Computed values

orthorhombic HfVTi2N4 (space group No. 25) | PET-MAD-S 1.6 (machine-learned potential) | volume: 9.8 Å³ per atom
orthorhombic NbAuLi (space group No. 67), at 3 GPa | HISS | volume: 16.1 Å³ per atom
monoclinic Cd2Hg3STe4 (space group No. 8) | MACE-MPA-0 (machine-learned potential) | volume: 34.8 Å³ per atom
reidite (ZrSiO4) (space group I41/a) | PET-OMat-S (machine-learned potential) | volume: 10.1 Å³ per atom; vs expt.: volume = 10.09 Å³/atom (diffraction)
monoclinic K2GaAlO4 (space group No. 10) | r2SCAN | volume: 11.6 Å³ per atom
rhombohedral Zn2CdTeO6 (space group No. 146) | r2SCAN-L | volume: 11.8 Å³ per atom
tetragonal TiVSi (space group No. 129), -1% uniaxial strain along [100] | PBEsol | volume: 14.1 Å³ per atom
rhombohedral Ge3Si2 (space group No. 166), +1.5% biaxial strain in the (0001) plane | HSE06 | volume: 22.3 Å³ per atom
Au5In (space group P-6m2) | optB86b-vdW | volume: 18.3 Å³ per atom
HgPb3S2Se2 (space group Pmm2) | rSCAN | volume: 27.3 Å³ per atom
AlIn2BNP3 (space group Cm) | MACE-MPA-0 (machine-learned potential) | volume: 18.5 Å³ per atom
tetragonal BaRuNiAs2 (space group No. 119) | r2SCAN | volume: 20.6 Å³ per atom